First-principles data

compound	symmetry	system	theory	remark	result	experiment
SrNi4O8	R-3m	-	r²SCAN+U	-	shear modulus G 53 GPa; Young's modulus E 135 GPa	-
calcium yttrium aluminate	Cmcm	(010) slab	DFT-r2SCAN	-	surface energy per unit area 1.3 J/m²	-
CrGeTe3	R-3	-	rev-vdW-DF2	-	atomic volume 28 Å^3/atom	volume = 27.36 Å³/atom (270 K, diffraction)
Ba4ZrNb9O18	I4/mmm	-	DFT-r2SCAN	-	elongation of the equilibrium morphology 1; flatness of the Wulff polyhedron 1.19; percentage of total facet area from the dominant form in the equilibrium morphology 42 %; weighted surface energy of the Wulff shape 1.36 J/m²; energy of formation of a 5 nm nanocrystal -2.734 eV atom⁻¹; Wulff shape sphericity Ψ 0.87	-
CdZnSe2	P-4m2	light: sun, lifetime: 1, gap: HSE06, bands: semilocal	AMSET (on r²SCAN's bands)	-	electron mobility (μe) of the cell's absorber 448.5 cm²/Vs; hole mobility in the cell 34.0 cm²/Vs	-
LaMgTl	P-62m	-	DFT-r2SCAN	-	crystallographic density Dx 7.10 g cm⁻³; energy relative to the most stable decomposition products -58 meV atom⁻¹; cohesive energy (E_coh) 3.06 eV atom⁻¹; N(EF) 0.08 per eV per atom	-
NiRh3	I4/mmm	(213) slab	DFT-r2SCAN	-	E_vac − EF 4.8 eV	-
MgVSi2O6	C2/c	(010) slab	DFT-r2SCAN	-	r2SCAN molecular adsorption energy of CH4 -0.31 eV	-
antiperovskite Nd3AlC	-	(110) slab	DFT-r2SCAN	-	surface energy per unit area 1.0 J/m²	-
V5Ga2C3	R-3m	neutral Va_{C}	DFT-r2SCAN	-	change in net magnetic moment per vacancy 0.00 μ_B	-
CoRu	Pmma	-	r²SCAN, by a search for non-collinear orders	-	total magnetization from a noncollinear calculation 0.00 μB per formula unit	-
V2WMo	Fm-3m	-	DFT-r2SCAN	-	crystallographic density Dx 11.05 g cm⁻³; energy relative to the most stable decomposition products 9 meV atom⁻¹; cohesive energy (E_coh) 5.83 eV atom⁻¹; N(EF) 0.73 per eV per atom	-
hexagonal vanadium disilicide	-	-	DFT-r2SCAN	the magnetic order is undecided	site magnetic moment (max.) 0.18 μ_B; magnetisation μ0M 0.06 T; Fermi-level spin polarization magnitude 16 %; magnetic energy difference ΔE = E_other − EFM (lowest-energy other order) 1 meV per magnetic atom	-
natisite-type lithium titanosilicate	-	neutral v_{O}, O-rich	DFT-r2SCAN	-	energy of formation 6.3 eV	-
Zr3BSe3	P2_1/m	-	DFT-r2SCAN	-	crystallographic density Dx 5.95 g cm⁻³; energy relative to the most stable decomposition products 65 meV atom⁻¹; cohesive energy (E_coh) 5.80 eV atom⁻¹; N(EF) 0.25 per eV per atom	-
PtICl	R-3m	(10-11) slab	r²SCAN+rVV10	-	surface energy per unit area 0.1 J/m²	-